C14 Laves phase Fe2Nb in P6_3/mmc, hexagonal, under +0.75% shear between [0001] and [1-100] by GGA-PBE -> total magnetic moment per atom 0.74 Bohr magnetons per atom
Heusler GaCo2Mn by r²SCAN -> total magnetic moment per atom 1.15 Bohr magnetons per atom [expt.: saturation moment per atom = 1.012 μB (L21 full Heusler (Cu2MnAl type), magnetometry)]
CrMo3N4 in C2/m, monoclinic by r²SCAN -> total magnetic moment per atom 0.00 Bohr magnetons per atom
CrZrN2 in P-3m1, trigonal by PW91 (remark: not the ground state) -> total magnetic moment per atom 0.60 Bohr magnetons per atom
Sr2TiCoO6 in P4/mmm by GGA-PBE -> total magnetic moment per atom 0.14 Bohr magnetons per atom
Sr2CoZn2F10 in C2/m by PBE+U -> total magnetic moment per atom 0.00 Bohr magnetons per atom
D022 Pt3V in I4/mmm, tetragonal, in the VAl3 lattice by GGA-PBE -> total magnetic moment per atom 0.16 Bohr magnetons per atom [expt.: unstrained Pt3V (I4/mmm): saturation moment per atom = 0.025 μB (4.2 K, high-field magnetization to 150 kOe)]
NbVO4 in Cmmm, orthorhombic by GGA-PBE -> total magnetic moment per atom 0.32 Bohr magnetons per atom
NiAs-type chromium(II) telluride by DFT-LDA -> total magnetic moment per atom 1.66 Bohr magnetons per atom [expt.: saturation moment per atom = 1.15 μB (NiAs-type hexagonal, 2 K, vibrating sample magnetometry)]
WReS3Se in P3m1 by GGA-PBEsol -> total magnetic moment per atom 0.00 Bohr magnetons per atom
VSe2 in P-3m1 by GGA-PBEsol (remark: not the ground state; doubtful) -> total magnetic moment per atom 0.00 Bohr magnetons per atom
Co2Mn3LiO8 in Cm, monoclinic by PBE+U -> total magnetic moment per atom 0.71 Bohr magnetons per atom
Heusler Co2MnSi by GGA-PBE -> total magnetic moment per atom 1.25 Bohr magnetons per atom [expt.: saturation moment per atom = 1.23 μB (L2_1 Heusler)]
TiCoGe in P-62m, +2.4% biaxial strain in the (11-20) plane by GGA-PBE -> total magnetic moment per atom 0.05 Bohr magnetons per atom
TiHfMn2O6 in R3, rhombohedral by HSE -> total magnetic moment per atom 0.00 Bohr magnetons per atom
CsFeRhF6 in Imma by r²SCAN -> total magnetic moment per atom 0.45 Bohr magnetons per atom